Computed values

With PBEsol, we obtain for Sn (Fm-3m) (+2.4% uniaxial strain along [111], other dimensions held) a density of states within about 0.2 eV of the Fermi level of 0.539 states/eV per atom, a mean Fermi velocity of 14.72 10⁵ m/s and a uniaxial stress, positive in tension of 1.047 GPa. Calculations on La1 Lu1 Mg1 O4 (I4mm, #107) with PBEsol yield an electron effective mass of 0.54 electron masses. Calculations on Cd2 Mg1 S2 Se1 (P3m1, #156) with PBE yield a formation energy of -0.85 eV per atom. With PET-MAD-S 1.6 (machine-learned potential), we obtain for chalcopyrite LiGaTe2 (I-42d) a volume of 29.9 Å³ per atom. With PBEsol, we obtain for Ce1 Ga2 (P6/mmm, #191) a volume of 21.3 Å³ per atom. With SevenNet-l3i5 (machine-learned potential), we obtain for Ge1 Ir1 Ni3 Si3 (Pm, #6) a formation energy of -0.50 eV per atom. With PBE, we obtain for LiFeP (P4/nmm) a volume of 13.3 Å³ per atom. With PBE, we obtain for a nanosheet of S4 Sn1 Zr1 (+3% uniaxial strain in its plane, at right angles to a shortest lattice vector) an energy relative to the unstrained cell of 5.384 meV/atom and a uniaxial stress, positive in tension of 1.510 N/m. With PBE, we obtain for F1 P1 V1 (Cmmm, #65) (remark: not the ground state) a density of states within about 0.2 eV of the Fermi level of 0.545 states/eV per atom, a spin polarisation near the Fermi level of 61.58 % and a largest spin moment on one atom of 1.622 μB. In experiments on unstrained Fe3 Te3 Tl1 (P63/m), the volume is 22.84 Å³/atom (diffraction). With PET-OMat-S (machine-learned potential), we obtain for Fe3 Te3 Tl1 (P6₃/m, #176) (+2% uniaxial strain along [0001]) a volume of 24.5 Å³ per atom. Calculations on I1 In2 P1 (P6̄m2, #187) with LDA (remark: doubtful) yield an electron effective mass of 1.55 electron masses. With WC, we obtain for Hg1 Pb1 S1 Se1 (P6̄m2, #187) a density of states within about 0.2 eV of the Fermi level of 0.199 states/eV per atom. Calculations on Ge1 O4 Sn1 (P4̄m2, #115) with GW (G0W0 from PBE) yield a theoretical band gap of 1.58 eV. With LDA, we obtain for Ga1 Sb1 a volume of 27.8 Å³ per atom. Calculations on Fe1 K1 S1 Se1 (Cc, #9) with MACE-MPA-0 (machine-learned potential) (remark: not the ground state) yield a lowest optical phonon at the zone centre (negative if imaginary) of 45.62 cm⁻¹. Calculations on NaAuBr2 (R-3m) with GLLB-SC yield a theoretical band gap of 2.18 eV. Calculations on Cu2 Mo1 Ti1 (P4mm, #99) with MACE-MPA-0 (machine-learned potential) yield a lowest optical phonon at the zone centre (negative if imaginary) of 117.1 cm⁻¹. Calculations on Ag1 F1 S1 Sr1 (P4/nmm, #129) with HSE06@PBE yield a theoretical smallest direct gap of 2.307 eV. With LDA, we obtain for Al1 Fe1 (Pm3̄m, #221) (+2% uniaxial strain along [001]) a magnetic moment of 0.33 μB per atom. With PBE, we obtain for Pb5STe4 (I4/mmm) (at 1.5 GPa) a change in volume of -3.446 %. Calculations on Al1 As1 (-4.5% biaxial strain in the (001) plane) with GFN1-xTB (tight binding) yield an energy relative to the unstrained cell of 24.92 meV/atom and a mean in-plane stress, positive in tension of -4.422 GPa. With r²SCAN, we obtain for Cr1 Mo1 O6 Sr2 (Fm3̄m, #225) a magnetic moment of 0.20 μB per atom. Calculations on Ba1 Ca1 Nb2 O6 (P4/mmm, #123) with MACE-MPA-0 (machine-learned potential) yield a shear modulus (Hill average) of 63.42 GPa, a Young's modulus (Hill average) of 169.2 GPa, an elastic constant C11 of 321.2 GPa, an elastic constant C12 of 102.3 GPa, an elastic constant C13 of 90.36 GPa and an elastic constant C33 of 321.5 GPa. With LDA, we obtain for Al1 Ga1 In4 N6 (Cm, #8) a theoretical band gap of 0.65 eV.